formula & symmetry & case & measured & method & remark & result \\
\hline
C16H4F10N4 & #2 & 2 GPa & C16H4F10N4 (P-1) at ambient pressure: volume 10.82 Å³/atom (100 K, diffraction) & r2SCAN+rVV10 & - & atomic volume 9.5 Å³ per atom \\
Co2FeTa2 & #71 & - & - & SevenNet-l3i5 (machine-learned potential) & - & formation energy from the elements -0.17 eV atom⁻¹ \\
CoIrZr6 & #139 & - & - & MACE-MPA-0 (machine-learned potential) & - & softest optical mode frequency at q = 0 (negative if unstable) 68.61 cm^-1 \\
ZnAl2Te4 & P-42m & - & - & DFT (r2SCAN) & - & second-order elastic constant C33 57.56 GPa; second-order elastic constant C44 29.52 GPa; ν_VRH 0.251; isotropic aggregate VP 3.780 km s⁻¹; vt (polycrystal) 2.180 km s⁻¹; Debye characteristic temperature from elastic data 229.9 K \\
Ag4SrGe3 & #123 & - & - & DFT (PBEsol) & without LO-TO splitting & highest phonon wavenumber at q = 0 (without LO–TO splitting) 233 cm^-1 \\
CoBa2B2O6 & #166 & - & - & optB88-vdW & - & spin polarisation of the electronic states near the Fermi level -99.84 %; maximum site-projected spin moment 2.589 Bohr magnetons \\
NbCaS3 & #221 & constrained to the SrNbS3 lattice & - & hybrid DFT (HSE06) & - & calculated band gap 0.00 eV \\
Ag2CaSe4 & #88 & 2 GPa & - & DFT (r2SCAN) & - & electronic density of states near the Fermi level (within about 0.4 eV) 0.296 states/eV per atom \\
SnSi7C2Ge6 & R3m & -0.8% biaxial strain in the (0001) plane & - & PET-OMat-S (machine-learned potential) & - & atomic volume 19.4 Å³ per atom \\
Ag4CdHgSn2S4Se4 & P1 & - & - & hybrid DFT (HSE06) & - & length of lattice vector a 7.382 Å; unit cell dimension b 7.414 Å; cell length c 8.322 Å; mass density 5.591 g/cc; mean distance to the closest neighbouring atom 2.505 Å; shortest Sn–X distance (X in the first shell) 2.420 Å \\
BiSnAg2In & #12 & - & - & HISS & - & calculated band gap 0.00 eV \\
Bi2O2Se & I4/mmm & -0.75% uniaxial strain along [100] & unstrained Bi2O2Se (I4/mmm): hole mass 2.41 m_e (single crystal, longitudinal, ARPES) & OFR2 & - & hole effective mass (harmonic mean over directions) 0.512 m0 \\